DFT results

M06-SX run on Cs1 Se4 Tl1 Y2 (space group P-6m2), +1% [0001] uniaxial strain, lateral dimensions fixed finished: calculated band gap = 2.54 eV
DFT (LDA) run on InAlO3 (space group R-3) finished: calculated band gap = 2.80 eV
mTASK run on Al2 In3 P5 (space group R3m) finished: calculated band gap = 2.42 eV [measured: Al2 In3 P5 (alloy, P63mc): band gap = 2.23 eV (nanostructure, 300 K, photoluminescence)]
DFT-HSE06 run on Ca2PdInN (space group P4/mmm) finished: calculated band gap = 0.00 eV
DFT-HSE06 run on CdHg2ZnS4 (space group R3m) finished: calculated band gap = 1.24 eV
r2SCAN+D4 run on Al1 As4 B1 In2 (space group Amm2) finished: calculated band gap = 0.00 eV
DFT-PBEsol run on Ga2 Ni4 Ti1 Y1 (space group P-6m2) finished: calculated band gap = 0.00 eV
DFT (LDA) run on Al1 K1 O4 Si1 (space group I-4) finished: calculated band gap = 4.56 eV
DFT-PBEsol run on Pt3 Si2 (space group Cmcm) finished: calculated band gap = 0.00 eV
DFT-r2SCAN run on F8 La1 Li5 (space group I-4m2) finished: calculated band gap = 7.71 eV
DFT-HSE06 run on Ge1 Si1 Ti2 Zr2 (space group P4mm), (001) biaxial strain, ε = +1% finished: calculated band gap = 0.00 eV
WC run on In6 Nb1 Sb1 Te4 (space group C2/m) finished: calculated band gap = 0.00 eV
SOGGA11 run on Ba5 O15 Ta4 (space group P-3m1) finished: calculated band gap = 3.44 eV [measured: band gap = 4.5 eV (powder, diffuse reflectance)]
AM05 run on Pd2 Pt1 Sc1 (space group P4/mmm), under 15 GPa pressure finished: calculated band gap = 0.00 eV
HISS run on α-WO3 (space group P4/ncc) finished: calculated band gap = 2.66 eV [measured: WO3 (P21/c): band gap = 2.7 eV (n-type)]
DFT-HSE06 run on Al3As2Sb (space group P3m1), at 4 GPa finished: calculated band gap = 1.14 eV
DFT-HSE06 run on YNb2B6 (space group P6/mmm) finished: calculated band gap = 0.00 eV
DFT-HSE06 run on Be1 Cd3 Se4 (space group I-42m), with the lattice vectors of BeZn3Se4 finished: calculated band gap = 2.52 eV
BEEF-vdW run on S4 Sc3 (space group I4/mmm), (100) biaxial strain, ε = -1.6% finished: calculated band gap = 0.00 eV
DFT-PBEsol run on Al2 Ga2 N3 P1 (space group Cmm2), (001) biaxial strain, ε = +1% finished: calculated band gap = 0.24 eV
DFT-HSE06 run on Ca3Al2Te6 (space group R3) finished: calculated band gap = 1.45 eV
B3PW91 run on cubic perovskite SrSiO3 finished: calculated band gap = 4.90 eV
HISS run on Al5 As4 Bi3 In2 (space group R3m), +1.6% uniaxial strain parallel to [1-100] finished: calculated band gap = 0.00 eV
DFT-HSE06 run on Ba1 Cl6 Cs1 Ga1 (space group P312) finished: calculated band gap = 5.00 eV